Relaxed structures from a DFT study of C on O's site in WO3 (P21/c)

They can include metastable forms and reference structures, such as a clean host or a free molecule. Learned potentials proposed many of the starting structures, and made any amorphous part.

A periodic cell (CO47W16, charge +6), relaxed in r2SCAN with forces of up to 0.58 eV/Å left:
64
Lattice="0 -10.3897 0 10.5708 0 0.0118 5.0934 -5.1948 7.7434" pbc="T T T"
O 1.305 -3.688 0.009
O 9.102 -1.79 0.038
O 9.277 -6.828 0.13
O 6.849 -3.487 0.071
O 3.841 -1.503 0.095
O 10.263 -10.245 1.37
O 5.076 -5.005 1.424
W 4.066 -6.51 1.504
W 11.605 -9.107 1.588
O 7.656 -10.653 1.744
W 6.511 -9.239 1.69
W 1.264 -4.069 1.715
O 4.956 -10.212 1.757
O 2.499 -5.428 1.758
O 7.672 -5.379 1.829
O 10.372 -5.119 1.801
W 9.189 -1.486 1.893
O 5.349 -7.604 2.107
W 6.451 -3.851 2.1
O 5.364 -2.444 2.14
O 2.24 -10.403 2.172
O 7.983 -8.026 2.207
O 2.695 -2.728 2.2
O 10.67 -2.435 2.152
W 3.707 -11.629 2.272
W 9.017 -6.535 2.26
O 8.038 -2.826 2.348
O 10.692 -7.782 2.363
O 2.699 -7.891 2.522
O 9.283 -11.203 3.791
C 2.759 -7.513 3.767
O 6.412 -9.374 3.875
O 6.309 -4.303 3.863
O 11.814 -4.223 3.878
O 3.941 -11.477 3.983
O 3.584 -6.557 3.989
O 9.117 -6.272 3.982
O 12.668 -8.007 4.74
O 7.583 -12.731 5.312
O 10.183 -13.167 5.492
W 9.12 -11.542 5.534
W 6.41 -9.003 5.58
O 7.556 -7.615 5.634
W 11.71 -3.803 5.574
W 6.621 -14.187 5.685
O 4.946 -13.275 5.691
O 12.895 -12.848 5.665
O 10.278 -8.066 5.746
O 4.815 -8.039 5.658
O 7.939 -4.98 5.94
O 7.997 -10.219 5.975
O 13.258 -10.229 5.98
O 13.183 -5.193 6.029
O 5.363 -10.633 6.108
O 10.694 -10.636 6.148
W 11.771 -9.186 6.148
W 9.204 -6.553 6.113
W 14.523 -6.373 6.062
O 10.564 -5.395 6.082
W 14.528 -11.754 6.151
O 5.371 -5.396 6.187
O 8.956 -12.173 7.586
O 11.655 -14.069 7.721
O 6.579 -13.825 7.666

A periodic cell (CO47W16, charge +5, atomic moments summing to 1 μB), relaxed in r2SCAN with forces of up to 0.51 eV/Å left:
64
Lattice="0 -10.3897 0 10.5708 0 0.0118 5.0934 -5.1948 7.7434" pbc="T T T"
O 6.786 -3.509 0.046
O 9.263 -6.801 0.097
O 9.113 -1.768 0.063
O 3.903 -1.574 0.068
O 10.266 -10.187 1.423
W 1.072 -9.071 1.585
W 4.082 -6.48 1.623
O 5.05 -4.997 1.563
O 7.668 -10.645 1.721
O 4.959 -10.235 1.727
W 6.51 -9.254 1.668
O 2.432 -5.469 1.727
W 1.247 -4.069 1.677
O 7.656 -5.376 1.78
O 10.323 -5.075 1.784
W 6.544 -3.798 2.036
O 2.272 -10.431 2.076
O 5.347 -7.637 2.139
O 2.719 -2.77 2.141
O 5.399 -2.43 2.131
O 10.721 -2.404 2.129
W 9.256 -1.394 2.075
W 3.728 -11.665 2.228
O 7.986 -8.02 2.167
W 9.017 -6.533 2.231
O 10.694 -7.711 2.327
O 8.09 -2.799 2.335
O 2.666 -7.932 2.632
O 6.432 -9.397 3.846
C 2.778 -7.443 3.823
O 11.802 -4.209 3.842
O 3.922 -11.51 3.946
O 9.258 -11.282 3.852
O 3.622 -6.482 3.931
O 6.415 -4.264 3.865
O 9.083 -6.26 3.954
O 12.773 -7.835 4.899
O 7.576 -12.791 5.405
O 10.183 -13.202 5.524
W 6.383 -9.002 5.548
W 11.719 -3.824 5.549
O 12.888 -12.847 5.644
O 10.281 -8.078 5.634
O 4.816 -8.028 5.602
O 7.559 -7.637 5.612
W 6.574 -3.895 5.646
O 4.934 -13.285 5.687
W 9.043 -11.624 5.706
O 13.242 -10.222 5.903
O 7.96 -10.238 5.983
O 10.564 -5.416 6.039
O 13.153 -5.184 6.026
O 7.919 -5.045 5.992
W 14.514 -11.767 6.111
O 5.341 -10.633 6.055
W 11.739 -9.209 6.113
W 9.201 -6.571 6.083
W 14.471 -6.402 6.145
O 10.672 -10.636 6.155
O 5.335 -5.411 6.232
O 11.635 -14.065 7.704
O 6.58 -13.793 7.697
O 9.017 -12.111 7.658
O 6.366 -8.893 7.71
